We ran GFN1-xTB (tight binding) on B₄P₂AsSb [R3m] (remark: without LO-TO splitting) and found that its highest-frequency Γ mode without LO–TO splitting is 781 cm⁻¹. In experiments on PbS (Fm-3m) at ambient pressure, the highest zone-centre phonon is 65 cm⁻¹ (at 300 K). We ran DFT (LDA) on galena (lead(II) sulfide) [Fm3̄m] (P = 1.5 GPa) (remark: without LO-TO splitting) and found that its highest-frequency Γ mode without LO–TO splitting is 76 cm⁻¹.